Calculations on cubic RuTa3 in Pm-3n with r²SCAN yield a modulus of elasticity in shear of 102 GPa and a Young's modulus (Y) of 268 GPa. Calculations on cubic Cu23Sc6 in Fm-3m with r²SCAN yield a modulus of elasticity in shear of 44 GPa and a Young's modulus (Y) of 118 GPa. Calculations on tetragonal InRe2Hf3 in P4/mmm with r²SCAN yield a modulus of elasticity in shear of 81 GPa and a Young's modulus (Y) of 208 GPa. With r²SCAN, we obtain for orthorhombic TcW8Si in Pmma a modulus of elasticity in shear of 161 GPa and a Young's modulus (Y) of 411 GPa. With r2SCAN+rVV10, we obtain for rhombohedral MgK4Cl6 in R-3c a modulus of elasticity in shear of 13 GPa and a Young's modulus (Y) of 33 GPa. Calculations on tetragonal La3Sr2BaTe6 in P-4m2 with PBEsol yield a modulus of elasticity in shear of 24 GPa and a Young's modulus (Y) of 62 GPa. Calculations on orthorhombic Al20Ga3Nb5Hf2 in Cmmm with r²SCAN yield a modulus of elasticity in shear of 89 GPa and a Young's modulus (Y) of 216 GPa. In experiments on BAs (cubic, F-43m), the Young's modulus is 388 GPa (single crystal). In experiments on BAs (zinc blende, F-43m), the shear modulus is 128 GPa (single crystal, from measured elastic constants). Calculations on hexagonal boron monoarsenide in P63mc with r2SCAN+rVV10 yield a modulus of elasticity in shear of 139 GPa and a Young's modulus (Y) of 315 GPa. Calculations on hexagonal PbPt with r²SCAN yield a modulus of elasticity in shear of 34 GPa and a Young's modulus (Y) of 92 GPa. Calculations on trigonal Zr9In6N13 in P-3m1 with r²SCAN yield a modulus of elasticity in shear of 57 GPa and a Young's modulus (Y) of 148 GPa. Calculations on rhombohedral Fe7Zr4Si in R-3m with r²SCAN yield a modulus of elasticity in shear of 84 GPa and a Young's modulus (Y) of 208 GPa. Calculations on CaGa2O4 in P21/m with r²SCAN yield a modulus of elasticity in shear of 73 GPa and a Young's modulus (Y) of 190 GPa. Calculations on trigonal ScY2N3 in P-3m1 with r²SCAN yield a modulus of elasticity in shear of 134 GPa and a Young's modulus (Y) of 322 GPa. Calculations on Ti4C3As in P63/mmc with r²SCAN yield a modulus of elasticity in shear of 119 GPa and a Young's modulus (Y) of 300 GPa. Calculations on Ba2Be2ZrO6 in C2/m with r²SCAN yield a modulus of elasticity in shear of 43 GPa and a Young's modulus (Y) of 115 GPa. Calculations on triclinic Bi3K4SbO12 in P-1 with r²SCAN yield a modulus of elasticity in shear of 28 GPa and a Young's modulus (Y) of 74 GPa. With r2SCAN+rVV10, we obtain for TaNClF in C2/m a modulus of elasticity in shear of 16 GPa and a Young's modulus (Y) of 39 GPa. Calculations on orthorhombic Ce2O9P2 in Cmce with r2SCAN+U yield a modulus of elasticity in shear of 37 GPa and a Young's modulus (Y) of 101 GPa. With r²SCAN, we obtain for monoclinic RhRu5Ta4 in C2/m a modulus of elasticity in shear of 118 GPa and a Young's modulus (Y) of 309 GPa. With r²SCAN, we obtain for orthorhombic Th2Ca2C5 in Pbam a modulus of elasticity in shear of 46 GPa and a Young's modulus (Y) of 117 GPa. With PBEsol, we obtain for Ta2W4Mo3 in P4/nmm a modulus of elasticity in shear of 136 GPa and a Young's modulus (Y) of 353 GPa. Calculations on orthorhombic TiMnO4 in P21212 with r²SCAN yield a modulus of elasticity in shear of 121 GPa and a Young's modulus (Y) of 310 GPa. With r2SCAN+rVV10, we obtain for monoclinic AgMg3PdP3O12 in C2/c a modulus of elasticity in shear of 61 GPa and a Young's modulus (Y) of 158 GPa. With r2SCAN+rVV10, we obtain for rhombohedral Sr2TeSe in R-3m a modulus of elasticity in shear of 27 GPa and a Young's modulus (Y) of 66 GPa. Calculations on monoclinic Hf3Lu2S9 in C2/m with r2SCAN+D4 yield a modulus of elasticity in shear of 25 GPa and a Young's modulus (Y) of 61 GPa. Calculations on purple plague (AuAl2) in Fm-3m with PBEsol yield a modulus of elasticity in shear of 41 GPa and a Young's modulus (Y) of 110 GPa. Calculations on orthorhombic Y3Si in Pnma with r²SCAN yield a modulus of elasticity in shear of 37 GPa and a Young's modulus (Y) of 91 GPa. With r2SCAN+rVV10, we obtain for CdSnI4 in P-3m1 a modulus of elasticity in shear of 8 GPa and a Young's modulus (Y) of 21 GPa. With r²SCAN, we obtain for tetragonal PdZn2O4 in P4122 a modulus of elasticity in shear of 60 GPa and a Young's modulus (Y) of 163 GPa. Calculations on monoclinic Pb6S5 in C2/m with r2SCAN+rVV10 yield a modulus of elasticity in shear of 19 GPa and a Young's modulus (Y) of 51 GPa. With r²SCAN, we obtain for TaRe24Ga4 in I-43m a modulus of elasticity in shear of 84 GPa and a Young's modulus (Y) of 233 GPa. Calculations on cubic RuIn6Si2O8 in Fm-3m with r²SCAN yield a modulus of elasticity in shear of 42 GPa and a Young's modulus (Y) of 112 GPa.